Computed values

Task: estimate the revTPSS result for NaSb in P2$_1$/c.
Answer: enthalpy of formation -0.38 eV/atom
In the lab, NaSb (P21/c) shows a formation enthalpy of -66.2 kJ/mol (at 298 K).

Q: What does r2SCAN+SOC give for Ni$_8$CoSc$_3$ in R3m?
A: The anisotropy constant K is -0.076 MJ/m³ and the magnetic anisotropy ΔE is -0.073 meV per magnetic atom.

Q: What does r2SCAN meta-GGA give for the 197Au Mössbauer resonance in AuNb$_6$Ti in Amm2?
A: The quadrupolar splitting for Au is 2.74 mm/s, the main component V$_{zz}$ of the EFG tensor at Au is 25.8 ×10²¹ V/m² and the Au-site field-gradient asymmetry parameter is 0.05.

Task: estimate the r2SCAN meta-GGA result for AuCu$_2$Pd$_6$ in Fmmm.
Answer: main component V$_{zz}$ of the EFG tensor at Au 4.58 ×10²¹ V/m² and Au-site field-gradient asymmetry parameter 0.78

Task: estimate the r2SCAN meta-GGA result for the 193Ir Mössbauer resonance in PtIrCo$_{14}$ in P4/mmm.
Answer: quadrupolar splitting for Ir -0.12 mm/s, main component V$_{zz}$ of the EFG tensor at Ir -0.78 ×10²¹ V/m² and Ir-site field-gradient asymmetry parameter 0.00

Task: estimate the r2SCAN+rVV10 result for the 197Au Mössbauer resonance in AuK$_4$CsAs$_2$ in P6$_3$/mmc.
Answer: quadrupolar splitting for Au -6.28 mm/s, main component V$_{zz}$ of the EFG tensor at Au -59.2 ×10²¹ V/m² and Au-site field-gradient asymmetry parameter 0.00

Q: What does r2SCAN meta-GGA give for Au$_2$AgTi in P4/mmm?
A: The main component V$_{zz}$ of the EFG tensor at Au is -3.89 ×10²¹ V/m², the Au-site field-gradient asymmetry parameter is 0.00, the magnitude of the Au quadrupole coupling constant is 51.4 MHz and the highest Au NQR frequency is 25.7 MHz.

Task: estimate the r2SCAN with HSE06 band edges result for a Hf-on-Ba antisite defect (Hf$_{\mathrm{Ba}}$) in HfBa$_3$F$_{10}$ in Cmcm (on the 4c site with fractional coordinates (0, 0.11, 0.25)).
Answer: number of unpaired electrons (q = -2) 2

Q: What does r2SCAN with HSE06 band edges give for Ge on Al's site in Al2GeO4F2 in Pnma (in the growth that favours it most)?
A: The defect formation energy E^f for a mid-gap Fermi level is 0.31 eV.

Task: estimate the r2SCAN meta-GGA result for AuNb$_2$Zr$_2$ in I4/mmm.
Answer: lowest-energy plasmon 11.11 eV

Q: What does r2SCAN+rVV10 give for the 197Au Mössbauer spectrum of Fr3AuCl2 in Immm?
A: The quadrupolar splitting for Au is 0.08 mm/s, the main component V$_{zz}$ of the EFG tensor at Au is 0.74 ×10²¹ V/m² and the Au-site field-gradient asymmetry parameter is 0.21.

Q: What does r2SCAN meta-GGA give for Co$_{0.56}$Si$_{0.09}$B$_{0.35}$ glass (remark: a learned potential made the glass)?
A: The Young modulus is 193.026 GPa.

Q: What does r2SCAN with HSE06 band edges give for a neodymium substitutional on germanium in γ-Ge₃N₄ (8a site (0.12, 0.12, 0.12), in equilibrium with the host's decomposition products)?
A: The formation energy E$_f$ of the defect with charge +3 for a Fermi level at the top of the valence band is 3.47 eV.

Q: What does r2SCAN meta-GGA give for PtCuGa in C2/m?
A: The main component V$_{zz}$ of the EFG tensor at Pt is -10.6 ×10²¹ V/m² and the Pt-site field-gradient asymmetry parameter is 0.75.

Q: What does r2SCAN meta-GGA give for RbZnH$_2$Se$_2$O$_6$Br in P2/c (temperature: 300 K)?
A: The κ$_{ph}$ ∥ b is 0.62 W/m·K.

Task: estimate the r2SCAN meta-GGA result for AuPd$_4$Ba$_2$Ge$_3$ in P$\bar{4}$m2.
Answer: magnitude of the Au quadrupole coupling constant 154 MHz and highest Au NQR frequency 76.8 MHz